Computed values

According to GGA-PBEsol, Ga2 O5 Si1 (Cmcm, no. 63) has a cell volume per atom of 10 A^3/atom.

According to HSE, VRuCoSi3 (R3m) (at 6 GPa) has a cell volume per atom of 13 A^3/atom.

At the r²SCAN level, Cu1 Ga2 Rh1 (I-4m2, no. 119) shows a lowest q = 0 optical phonon frequency ν_opt (minus sign if imaginary) of 89.68 cm-1.

According to HSE, Au2POF5 (Imm2) (on the lattice of Ag2POF5) has a computed electronic band gap of 2.5 eV.

According to r²SCAN+rVV10, Hf3 S1 Se9 Sn2 (P3m1, no. 156) has a cell volume per atom of 25 A^3/atom.

According to r²SCAN, ZrAuMg4 (P6/mmm) has a cell volume per atom of 20 A^3/atom.

According to rVV10, Hf1 Pt2 S5 Se1 (P3m1, no. 156) has a ΔEf of -0.8 eV per atom.

At the PET-MAD-S 1.6 (machine-learned potential) level, Pt3 Si2 Sr1 (P6/mmm, no. 191) (in the unit cell of SrPt3Ga2) (remark: without LO-TO splitting) shows a highest phonon wavenumber at q = 0 (without LO–TO splitting) of 303 cm-1.

According to optB86b-vdW, In6P2As3Sb (P3m1) has a ΔEf of -0.1 eV per atom.

At the PET-OMat-S (machine-learned potential) level, Hf4 N1 (Pm-3m, no. 221) (-1.5% axial strain in the [001] direction) shows a lowest q = 0 optical phonon frequency ν_opt (minus sign if imaginary) of 105.3 cm-1.

At the rVV10 level, Al1 Cl1 Se1 (P-1, no. 2) shows a highest Γ-point phonon frequency of the simulation cell of 525.1 cm-1.

According to HSE, ordered Mg0.25Zn0.75S (P-43m, no. 215) ((001) biaxial strain, ε = -1.5%) has a computed lowest direct bandgap of 3.607 eV. As measured, Mg0.25Zn0.75S (alloy, P63mc) has a band gap of 3.95 eV (film, 300 K, optical transmission).